DFT results

MgGeSn4O6 (#99), under 1.5 GPa by HSE06@PBE → computed min. direct gap 1.602 eV
Al3Cu2Ni (#42) by EAM (force field) (remark: doubtful: it relaxed to a cell whose proportions differ from the given one's by over 8%; without LO-TO splitting) → highest-frequency Γ mode without LO–TO splitting 316 1/cm
B2 AuMg (#221) by GGA-PBEsol → a-axis lattice constant 3.257 Å, theoretical density 10.64 g/cm³, ⟨d_NN⟩ 2.820 Å, shortest bond length from Mg to its first coordination sphere 2.820 Å, longest Mg–neighbour distance in the first coordination sphere 2.820 Å [measured: a = 3.259 Å (CsCl type)]
monoclinic strontium carbide, -2% strain applied along the [001] axis by GGA-PBE → minimum optical phonon frequency ω_min at the Γ point (imaginary modes negative) 60.43 1/cm, mean electronic dielectric constant ε_∞ 3.535, zero-frequency electronic refractive index (directional average) 1.880
YGdO2 (#160), +2% biaxial strain parallel to (0001) by r2SCAN+rVV10 → ⟨v_F⟩ 1.914 10⁵ m/s, maximum local spin moment 6.896 μ_B
orthorhombic lanthanum scandate, +1.5% strain applied along the [100] axis by r²SCAN (remark: without LO-TO splitting) → highest-frequency Γ mode without LO–TO splitting 661 1/cm
Ru2LaKO6 (#123), -2.4% strain applied along the [001] axis by GGA-PBE → DOS near E_F (about ±0.2 eV) 0.595 states/eV per atom, elastic strain energy 4.380 meV/atom, uniaxial tensile stress (negative in compression) -5.362 GPa
YSc2InN4 (Pmm2), -2% biaxial strain in the (001) plane by WC → computed min. direct gap 0.501 eV
VTaO5 (#11), +1.2% shear deformation between [100] and [010] by PBE+D3(BJ) (remark: doubtful: the cell may not be fully relaxed) → hole conductivity effective mass (directional harmonic mean) 2.632 m_0, elastic strain energy 0.350 meV/atom, shear stress 0.767 GPa
Ga2InYO6 (#8), +2.4% strain applied along the [100] axis by GLLB-SC → computed min. direct gap 4.139 eV
ZrSiGe (F222) by GGA-PBE → formation enthalpy -0.52 eV/atom
bismuth selenide (#62), -1.5% biaxial strain parallel to (010) by PBE+D3(BJ) → a-axis lattice constant 11.47 Å, b-axis lattice constant 4.162 Å, cell length c 11.25 Å, theoretical density 8.099 g/cm³, ⟨d_NN⟩ 2.813 Å, shortest bond length from Bi to its first coordination sphere 2.761 Å [measured: Bi2Se3 (Pnma): a = 11.83, b = 4.09, c = 11.62 Å (diffraction, on the paper's own axes); unstrained Bi2Se3 (tetradymite, R-3m): density = 7.51 g/cm³]